Computed values

Nb5Ba2O9 [P4/mmm], substitutional K on the Ba site (K_Ba), substituted fraction x = 1/4 by PET-MAD-S 1.6 (machine-learned potential) => ΔE_sub 1.65 eV
Pt2PdGe [Fmmm], neutral Pt vacancy (13-fold site), 32-atom cell by r2SCAN => electronic DOS in a window of about ±0.4 eV centered on the Fermi energy 0.359 states/eV per atom
NiCrLa2O6 [R-3] by AM05 => theoretical band gap 0.00 eV
W2Ta2Se7Te [Pm], neutral interstitial Se (Se_i), 24-atom supercell, referenced to the pure elements by rVV10 => E_f 2.25 eV
AgBO2 [C2/c], (001) surface, 5.7 Å film by r2SCAN => conduction band minimum below the vacuum level 3.95 eV
ordered Ta2W2.5Mo0.5 [P4/mmm] by r2SCAN => volume 16.6 A^3/atom
rhombohedral double perovskite TaBiBa2O6, substitutional Ga on the Bi site (Ga_Bi), substituted fraction x = 1/4 by GW (G₀W₀@PBEsol) => theoretical widest gap in the density of states around EF 3.185 eV, theoretical highest occupied to lowest unoccupied eigenvalue gap 3.185 eV [lab value: TaBiBa2O6 (R-3): band gap = 3.2 eV (film, 40 nm, optical absorption)]
Co2C [Pnnm], substitutional Sn on the Co site (Sn_Co), substituted fraction x = 1/16 by PBEsol => electronic DOS in a window of about ±0.4 eV centered on the Fermi energy 0.824 states/eV per atom
As2O3 [C2], nanosheet, 1-layer-thick film by HSE06+D3 => ionization potential 6.76 eV
Sc2SeS [R3m] by HSE06 (remark: doubtful: the average over energy may be far from the value at the Fermi level itself, and can even change the other way) => electronic DOS in a window of about ±0.4 eV centered on the Fermi energy 0.218 states/eV per atom
SnAuPd4 [C2/m], (1 1 0)-oriented surface, film 7.1 angstroms in thickness by PET-MAD-S 1.6 (machine-learned potential) => surface energy per unit area 1.53 J/m2
NbTlBa2O6 [R-3], substitutional Na on the Ba site (Na_Ba), substituted fraction x = 1/8 by HSE06 => theoretical widest gap in the density of states around EF 3.260 eV, theoretical highest occupied to lowest unoccupied eigenvalue gap 0.000 eV, total spin moment per cell 1 μ_B, maximum local spin moment 0.084 μ_B